First-principles data

HSE gives low quartz (SiO2) a calculated direct gap Eg,dir of 7.972 eV. When SiO2 (P42/mnm) is measured, the optical gap is 8.75 eV (single crystal, 290 K, optical absorption threshold).
r2SCAN+D3(BJ) predicts that C [Fd-3m, No. 227] (-1.5% uniaxial strain parallel to [110]) has a calculated direct gap Eg,dir of 5.607 eV. Experimentally, unstrained C (diamond, Fd-3m) has a smallest direct gap of 7.02 eV (single crystal, 295 K, type IIb, optical).